Calculated properties

At the MACE-MPA-0 (machine-learned potential) level, AgZnBiO4 in I-4 (remark: doubtful: it relaxed to a cell whose proportions differ from the given one's by over 8%; without LO-TO splitting) shows a highest phonon wavenumber at q = 0 (without LO–TO splitting) of 537 cm⁻¹.
At the r²SCAN level, ZnGa2O4 in Imma (remark: without LO-TO splitting) shows a highest phonon wavenumber at q = 0 (without LO–TO splitting) of 722 cm⁻¹. In the lab, ZnGa2O4 (Fd-3m) shows a highest zone-centre phonon of 714 cm⁻¹ (Raman).
According to r2SCAN+D3(BJ), SiTe (silicon monotelluride) in Cmc21, No. 36 (remark: without LO-TO splitting) has a highest phonon wavenumber at q = 0 (without LO–TO splitting) of 508 cm⁻¹.
According to PBEsol, GeSi5 in I-4m2, No. 119 (at 2 GPa) (remark: without LO-TO splitting) has a highest phonon wavenumber at q = 0 (without LO–TO splitting) of 507 cm⁻¹.
According to N12, InScS2 in P63/mmc, No. 194 (-4.5% biaxial strain in the (0001) plane) (remark: without LO-TO splitting) has a highest phonon wavenumber at q = 0 (without LO–TO splitting) of 399 cm⁻¹.
At the PBEsol level, Ru6NbTi in P4/mmm, No. 123 (remark: without LO-TO splitting) shows a highest phonon wavenumber at q = 0 (without LO–TO splitting) of 233 cm⁻¹.
At the PBEsol level, Cu3CdRh2 in Cmmm, No. 65 (on the lattice of Rh2CdZn3) (remark: without LO-TO splitting) shows a highest phonon wavenumber at q = 0 (without LO–TO splitting) of 211 cm⁻¹.
According to HSE06, GaVF6 in R-3, No. 148 (remark: without LO-TO splitting) has a highest phonon wavenumber at q = 0 (without LO–TO splitting) of 667 cm⁻¹.
According to PBEsol, La2RuPd in Amm2 (remark: without LO-TO splitting) has a highest phonon wavenumber at q = 0 (without LO–TO splitting) of 153 cm⁻¹.
According to r²SCAN, GaInCa6O2 in Fm-3m, No. 225 (at 4 GPa) (remark: without LO-TO splitting) has a highest phonon wavenumber at q = 0 (without LO–TO splitting) of 370 cm⁻¹.
According to r²SCAN, BaAs2B2O7 in R32, No. 155 (remark: without LO-TO splitting) has a highest phonon wavenumber at q = 0 (without LO–TO splitting) of 1201 cm⁻¹.
At the PBEsol level, Sr2MgBi2 in Cmc21 (remark: without LO-TO splitting) shows a highest phonon wavenumber at q = 0 (without LO–TO splitting) of 233 cm⁻¹.